DFT results

revPBE run on Mg2CdO3 in C2/m, (100) surface, 19.8 Å film finished: calculated smallest valence-to-conduction band gap at the same k-point = 2.224 eV
HSE03 run on LuScB2S6 in R-3 finished: calculated largest gap near EF = 2.447 eV, calculated energy of the lowest unoccupied state relative to the highest occupied state = 2.447 eV
PET-OMAD-S (machine-learned potential) run on LaAg2 in Fd-3m finished: E_form = -0.27 eV/atom
DFT-LDA run on Li5Cl3Br2 in R-3m (remark: without LO-TO splitting) finished: highest Γ-point phonon frequency = 401 cm-1; vs experimental value: LiBr0.4Cl0.6 (alloy, Fm-3m): highest zone-centre phonon = 181 cm⁻¹ (film, 295 K, far-infrared transmission minimum)
DFT (PBE) run on TaSi3C2Ge2 in Cm, Sb incorporated on the Si sublattice (site 1 of 3), site fraction 1/9 (remark: doubtful: it includes the strain energy of another functional's geometry) finished: ΔE_sub = 2.43 eV
PBE0 run on Cs2PtCl3F3 in Fmm2 finished: calculated largest gap near EF = 4.357 eV, calculated energy of the lowest unoccupied state relative to the highest occupied state = 4.357 eV
RPBE run on TiNb2MoN4 in P3m1, neutral Nb on the Mo site, 32-atom supercell finished: mean density of states in a window of roughly ±0.4 eV centred on EF = 0.408 states/eV per atom
HSE06 hybrid DFT run on Mg6ZnO7 in C2/m, neutral Mg vacancy (site 3 of 3), 42-atom cell finished: calculated largest gap near EF = 4.529 eV, calculated energy of the lowest unoccupied state relative to the highest occupied state = 0.791 eV, total magnetic moment per cell = 2 μ_B, maximum site-projected spin moment = 0.395 μ_B
PBE+D3(BJ) run on ordered Hf0.5Zr0.5S2 in P-3m1, Al incorporated on the Zr sublattice, site fraction 1/4 finished: ΔE_sub = 3.15 eV
MACE-MPA-0 (machine-learned potential) run on ordered In0.5Ga0.5AlO3 in R3, neutral Ga vacancy, relative to the pure elements, supercell of 40 atoms finished: formation energy = 7.94 eV
r2SCAN+rVV10 run on rhombohedral GeSe in R3m, neutral Se vacancy, 32-atom cell, Ge-rich (remark: doubtful: it includes the strain energy of another functional's geometry) finished: formation energy = 1.73 eV
r2SCAN meta-GGA run on ZrGeHf4O12 in I222 finished: enthalpy of mixing ΔH_mix from the C222 end members GeHf2O6 and ZrHf2O6 = -0.266 meV atom⁻¹
DFT (PBE) run on ordered Hf0.75Zr0.25O2 in Amm2, neutral O vacancy (site 1 of 6), 24-atom supercell finished: largest displacement of a host atom = 0.091 Å
optB88-vdW run on rhombohedral BiAlO3(11-20) in R3c, 8.0 Å thick film finished: ionization energy = 5.87 eV
DFT (PBEsol) run on Y2O2Te in I4/mmm, neutral Te vacancy, relative to the pure elements, supercell of 25 atoms finished: formation energy = 3.48 eV
DFT (PBE) run on GeSiO4 in P21, (001) surface, 7.1 Å film finished: ionization energy = 8.08 eV
PET-OMat-S (machine-learned potential) run on ordered WReS2Te1.5Se0.5 in Pm (remark: doubtful: it includes the strain energy of another functional's geometry) finished: enthalpy of mixing ΔH_mix from the Pm end members WReS2Se2 and WReS2Te2 = -7.688 meV atom⁻¹
DFT (PBE) run on Cu3Au-type ZrIr3 finished: mean atomic volume = 15.7 Å^3/atom; vs experimental value: volume = 15.29 Å³/atom (diffraction)
DFT (PBEsol) run on Ag2In5(001) in C2/m, 7.1 Å thick film finished: WF = 4.21 eV
r2SCAN meta-GGA run on Y2Hf2O7 in C2/m, (010) surface, 4.7 Å film finished: ionization energy = 5.28 eV
SevenNet-l3i5 (machine-learned potential) run on TlGaTeSe in Ima2 finished: Γ-point frequency of the computational cell's topmost phonon branch = 233.4 cm-1, enthalpy of mixing ΔH_mix from the I4/mcm end members TlGaTe2 and TlGaSe2 = 4.395 meV atom⁻¹
SCAN run on BN, 2D slab finished: calculated largest gap near EF = 5.221 eV, calculated energy of the lowest unoccupied state relative to the highest occupied state = 5.221 eV
DFT (PBE) run on ordered Hf0.5Zr0.5GeO4 in I-4 finished: CBM effective mass = 0.83 mₑ
DFT (PBEsol) run on RuCuAl4(11-20) in R-3m, 8.2 Å thick film finished: WF = 4.48 eV